Simulation summary

According to PET-OMat-S (machine-learned potential), Ca<sub>4</sub>La<sub>4</sub>IrRu (I4/mmm, No. 139) (biaxially strained by +1% in the (001) plane) (remark: without LO-TO splitting) has a highest zone-center phonon of 216 cm⁻¹.

According to PET-OMAD-S (machine-learned potential), RuAl<sub>2</sub> (Cmcm, No. 63) (remark: without LO-TO splitting) has a highest zone-center phonon of 459 cm⁻¹.

According to rigid-ion Morse (force field), BaSr<sub>2</sub>NiO<sub>4</sub> (C2/c, No. 15) (at p = 7.5 GPa) (remark: without LO-TO splitting) has a highest zone-center phonon of 716 cm⁻¹.

At the GGA-PBEsol level, LaCu<sub>4</sub>In (F-43m, No. 216) (biaxially strained by -2% in the (001) plane) (remark: without LO-TO splitting) shows a highest zone-center phonon of 240 cm⁻¹.

At the r²SCAN level, MgHg<sub>6</sub>Se<sub>5</sub>Te<sub>2</sub> (R3m, No. 160) (-2.4% biaxial (0001) strain at constant perpendicular cell length) (remark: without LO-TO splitting) shows a highest zone-center phonon of 326 cm⁻¹.

According to PET-MAD-S 1.6 (machine-learned potential), Fr2K3I2Br3 (C2/m) (remark: without LO-TO splitting) has a highest zone-center phonon of 141 cm⁻¹.

At the PET-OMAD-S+D3(BJ) (machine-learned potential) level, Ga<sub>2</sub>PSb (R3m, No. 160) (remark: without LO-TO splitting) shows a highest zone-center phonon of 358 cm⁻¹.

At the r²SCAN level, Ba<sub>2</sub>MgInAu<sub>4</sub>Zn<sub>4</sub> (C2/m, No. 12) (remark: without LO-TO splitting) shows a highest zone-center phonon of 217 cm⁻¹.

According to LDA, Bi2Sb2S3 (R-3m) (remark: without LO-TO splitting) has a highest zone-center phonon of 245 cm⁻¹.

According to SevenNet-l3i5 (machine-learned potential), TaNb<sub>2</sub>Rh<sub>3</sub> (P4/mmm, No. 123) (remark: without LO-TO splitting) has a highest zone-center phonon of 173 cm⁻¹.

At the r²SCAN level, Pb<sub>2</sub>CdS<sub>2</sub>Se (P-3m1, No. 164) (at p = 2 GPa) (remark: without LO-TO splitting) shows a highest zone-center phonon of 255 cm⁻¹.

At the r²SCAN level, Ti<sub>5</sub>Fe (P4/mmm, No. 123) (remark: without LO-TO splitting) shows a highest zone-center phonon of 319 cm⁻¹.

According to PET-MAD-S 1.6+D3(BJ) (machine-learned potential), Li<sub>2</sub>TiF<sub>6</sub> (P-31m, No. 162) (remark: without LO-TO splitting) has a highest zone-center phonon of 596 cm⁻¹.

According to GGA-PBEsol, La<sub>2</sub>Pd<sub>2</sub>PBiO<sub>2</sub> (P4mm, No. 99) (at p = 5 GPa) (remark: without LO-TO splitting) has a highest zone-center phonon of 394 cm⁻¹.

At the GGA-PBEsol level, stannite-type Ag<sub>2</sub>ZnSnS<sub>4</sub> (biaxially strained by -1% in the (110) plane) (remark: without LO-TO splitting) shows a highest zone-center phonon of 333 cm⁻¹.

According to rVV10, BeS (P-3m1) (-2% biaxial strain in the (0001) plane) (remark: without LO-TO splitting) has a highest zone-center phonon of 616 cm⁻¹.

At the r²SCAN level, K<sub>2</sub>YO<sub>6</sub>I (Fm-3m, No. 225) (remark: without LO-TO splitting) shows a highest zone-center phonon of 797 cm⁻¹.

According to MACE-MPA-0 (machine-learned potential), Sr<sub>2</sub>Ca<sub>2</sub>Ru<sub>4</sub>SiGe<sub>3</sub> (I4mm, No. 107) (+2.4% biaxial (001) strain at constant perpendicular cell length) (remark: without LO-TO splitting) has a highest zone-center phonon of 319 cm⁻¹.

At the r2SCAN+D3(BJ) level, Cu<sub>2</sub>SiO<sub>3</sub> (Cmc2<sub>1</sub>, No. 36) (biaxially strained by +1.6% in the (100) plane) (remark: without LO-TO splitting) shows a highest zone-center phonon of 1113 cm⁻¹.

According to r²SCAN, AlVO4 (P2/c) (remark: without LO-TO splitting) has a highest zone-center phonon of 857 cm⁻¹.

According to SevenNet-0 (machine-learned potential), SbTeO (I4/mmm, No. 139) (remark: doubtful: it relaxed to a cell whose proportions differ from the given one's by over 8%; without LO-TO splitting) has a highest zone-center phonon of 316 cm⁻¹.

According to MACE-MPA-0 (machine-learned potential), Hg<sub>4</sub>MgS<sub>5</sub> (R-3m, No. 166) (remark: without LO-TO splitting) has a highest zone-center phonon of 237 cm⁻¹.

At the PET-OMAD-S (machine-learned potential) level, CsPbIrH<sub>6</sub> (P3m1, No. 156) (remark: without LO-TO splitting) shows a highest zone-center phonon of 2013 cm⁻¹.

According to GGA-PBEsol, MgO (ε_[110] = -0.8%, uniaxial) (remark: without LO-TO splitting) has a highest zone-center phonon of 400 cm⁻¹. As measured, unstrained MgO (rocksalt, Fm-3m) has a highest zone-centre phonon of 396 cm⁻¹ (single crystal, 300 K, infrared spectroscopic ellipsometry).